DFT results

Task: estimate the r2SCAN meta-GGA result for Zn3SeS2 (#36).
Answer: mean electron mass 0.18 electron masses

Q: What does time-dependent LDA give for LiHCl2 (#31)?
A: The main peak of electron energy loss by TDDFT is 20.6 eV.

Task: estimate the HSE06 hybrid DFT result for Pb5Ta4O15 (#164).
Answer: energy of formation -2.19 eV per atom

Task: estimate the r2SCAN+rVV10 result for Na3(SH)(SeH)2 (#8).
Answer: density 2.67 g/cm³, energy above competing phases 3 meV/atom and cohesive energy 2.84 eV/atom

Task: estimate the r2SCAN meta-GGA result for BaB2C5 (C2).
Answer: energy of formation -0.26 eV per atom

Q: What does phonons alone in PBEsol, with the spins held in order, at 300 K give for VMnCo3Sn (#156)?
A: The phonon-limited resistivity at 300 K is 58.83 μΩ cm and the phonon-limited mean free path of electrons at 300 K is 6.6 nm.

Q: What does r2SCAN+rVV10 give for GaAlCl4 (gallium(I) tetrachloroaluminate) (#88)?
A: The net moment is 0.00 μB per atom.

Q: What does r2SCAN+rVV10 give for K2LiCuTe2 (P-4m2)?
A: The net moment is 0.00 μB per atom.

In experiments on CsAgO (I4/m), the volume is 27.01 Å³/atom (diffraction).
Task: estimate the DFT (PBEsol) result for CsAgO (#63).
Answer: volume 29.1 Å³ per atom

Task: estimate the DFT (PBEsol) result for KBeB3N4 (#51) (temperature: 300).
Answer: lattice thermal conductivity in its best direction at 300 K by the Boltzmann equation in PBEsol 31.27 W/(m K), mean lattice thermal conductivity with one isotope of each element at 300 K by the Boltzmann equation in PBEsol 23.79 W/(m K), share of the heat-carrying phonons' scattering that is by four-phonon collisions at 300 K by the Boltzmann equation in PBEsol 10 % and free path beyond which half of the heat is carried at 300 K by the Boltzmann equation in PBEsol 20.2 nm

Task: estimate the r2SCAN meta-GGA result for SrSn3 (#194).
Answer: density 6.19 g/cm³, energy above competing phases 68 meV/atom, cohesive energy 3.28 eV/atom and states at Fermi level 0.42 per eV per atom

Task: estimate the DFT (PBEsol) result for KBaAu2 (#225) (wavelength: 633, thickness: 10).
Answer: contrast of the reflectance between polarisations at 633 nm 0 points

Task: estimate the r2SCAN+rVV10 result for MgAgGe (#129).
Answer: energy of formation -0.09 eV per atom

Q: What does DD-r2SCANH with spin-orbit coupling give for scheelite-type LiBiF4?
A: The excess of the least direct gap over the band gap by DD-r2SCANH is 0.26 eV.

Q: What does rev-vdW-DF2 give for SbI2F (#44)?
A: The net moment is 0.00 μB per atom.

Task: estimate the r2SCAN meta-GGA result for LaIrSi2 (Cmcm).
Answer: logarithmic mean energy of the phonons that couple in r2SCAN 16.6 meV, London penetration depth without defects in r2SCAN 54 nm, coherence length without defects in r2SCAN 157 nm, spread of the superconducting gap over the Fermi surface in r2SCAN 36 % and product of λ and the phonons' mean square energy in r2SCAN 327 meV²

Task: estimate the a model fitted to full electron-phonon transport (PBEsol, on bands fitted to HSE06's) result for RbTlS2 (I4/mcm) (carriers: electrons).
Answer: best power factor with electrons, as a mean over directions, by a model fitted to full matrix elements 3.0 μW/(cm K²)

Q: What does rev-vdW-DF2 give for SnGeI4 (P21/m)?
A: The volume is 38.8 Å³ per atom.

Q: What does r2SCAN+U give for RhWO4 (Cmmm)?
A: The calculated band gap is 0.23 eV.

Task: estimate the HSE06 hybrid DFT result for Rb4CdSb2 (#166).
Answer: calculated least direct gap 1.40 eV

Q: What does r2SCAN meta-GGA give for Rb3(N3)F2 (C2/m)?
A: The density is 3.16 g/cm³, the energy above competing phases is 25 meV/atom and the cohesive energy is 3.80 eV/atom.

Task: estimate the r2SCAN+rVV10 result for NbOBr3 (niobium oxytribromide) (#113).
Answer: density 4.45 g/cm³, energy above competing phases -14 meV/atom and cohesive energy 4.38 eV/atom

Q: What does r2SCAN+rVV10 give for SrHg2IF (#129)?
A: The calculated band gap is 0.00 eV.

Q: What does r2SCAN meta-GGA give for Li2InSn (F-43m)?
A: The volume is 21.8 Å³ per atom.